Calculated properties

We ran r2SCAN on interstitial He in Pd6SiSb [Pmc21] and found that its E_bind (single He interstitial) is -2.39 eV, its ΔV on adding one He atom is 16.6 Å^3 and its change in total cell magnetisation on addition of one helium atom is 0.00 μ_B.
We ran G0W0@r²SCAN (with r²SCAN's spin-orbit coupling added) on TaAlCaBaO6 [F-43m] and found that its computed minimum direct band gap (G0W0+SOC) is 5.74 eV and its computed difference between the direct and fundamental band gaps (G0W0+SOC) is 0.00 eV.
We ran HSE06 on K4Ag2Se [I-42d] and found that its computed smallest direct gap is 1.62 eV and its computed electronic band gap Eg with SOC included is 1.54 eV.
When SrLaCuO4 [I4mm] is calculated with r2SCAN, the density is 6.41 g/cm3 and the cohesive energy per atom is 5.50 eV atom⁻¹.
When Zn3SeS2 [Cc] is calculated with HSE06, the ΔHf is -0.9 eV atom⁻¹.
When Ca8As2S5 [I4/mmm] is calculated with r2SCAN, the magnetic moment per atom is 0.0 Bohr magnetons per atom.
We ran r2SCAN on the intermetallic CuAl (10-1) surface [P2/m] and found that its surface energy is 1.1 J/m^2.
When bismuth tungstate [C2/m] is calculated with r2SCAN, the volume per atom is 14 A^3/atom. As measured, it has a volume of 14.40 Å³/atom (diffraction).
When CuNa2SbSe4 [I-4] is calculated with HSE06, the ΔHf is -0.6 eV atom⁻¹.
We ran r2SCAN on Zr5Ge3Te [C2/c] and found that its modulus of rigidity (G) is 64 GPa and its tensile modulus is 163 GPa.
When Cu3Ga5As2S6 [I-43m] (no spin) is calculated with r2SCAN, the ΔHf is -0.6 eV atom⁻¹.
We ran r²SCAN+rVV10 on interstitial H in CsTe4 [P21/c] and found that its E_bind (single H interstitial) is -0.95 eV, its ΔV on adding one H atom is 8.0 Å^3 and its change in total cell magnetisation on addition of one hydrogen atom is 1 μ_B.
When LaTh3C4 (lanthanum thorium carbide) [Pm-3m] is calculated with r²SCAN+rVV10, the density is 9.59 g/cm3, the E_compound − E_competing phases is 120 meV atom⁻¹, the cohesive energy per atom is 7.04 eV atom⁻¹ and the electronic DOS g(EF) is 0.44 per eV per atom.
When the magnesium orthotitanate (001) surface [P2/c] is calculated with r2SCAN (remark: may be polar), the surface energy is 1.9 J/m^2.
We ran r2SCAN on Sc3AsS3 [Pm-3m] and found that its volume per atom is 21 A^3/atom.
We ran r2SCAN on the point defect V_Al^0 in Al2Ti5N3 (aluminum titanium nitride) [R-3m] (Al-rich chemical potentials) and found that its ΔEf is 3.4 eV.